{"compound": "TiNbSiGe", "space_group": "Pmm2, #25", "system": "-1% biaxial strain in the (001) plane", "method": "RPBE", "N(E) within ~0.2 eV of E_F [states/eV per atom]": 0.528}
{"compound": "Ta2VMn", "space_group": "P2/m, #10", "method": "MACE-MPA-0 (machine-learned potential)", "heat of formation [eV/atom]": 0.04}
{"compound": "Sc2InN3", "space_group": "P-3m1, #164", "method": "PBE", "total (electronic + ionic) dielectric constant": 50.0}
{"compound": "MoWO6", "space_group": "P4mm, #99", "system": "+3% uniaxial strain along [100]", "method": "PBEsol", "average volume per atom [A^3/atom]": 14.0}
{"compound": "copper aluminum sulfide", "space_group": "Amm2, #38", "method": "rev-vdW-DF2", "average volume per atom [A^3/atom]": 17.5, "experimental value": "CuAlS2 (I-42d): volume 18.57 Å³/atom (diffraction)"}
{"compound": "beta-titanium(III) bromide", "system": "+3.6% biaxial strain in the (0001) plane, other dimensions held", "method": "PBE+D3(BJ)", "net magnetization [μB per atom]": 0.06}
{"compound": "Fe7NiB4", "space_group": "Amm2", "system": "at 2.5 GPa", "method": "PBE", "unit cell dimension a [Å]": 4.209, "b lattice parameter [Å]": 7.100, "unit cell dimension c [Å]": 7.138, "calculated density [g/cc]": 7.673, "average nearest-neighbor distance ⟨d_NN⟩ [Å]": 2.114, "minimum first-shell coordination distance d_min of Fe [Å]": 2.135}
{"compound": "In2SeS", "space_group": "Amm2, #38", "method": "PET-OMat-S+D3(BJ) (machine-learned potential)", "average volume per atom [A^3/atom]": 27.9}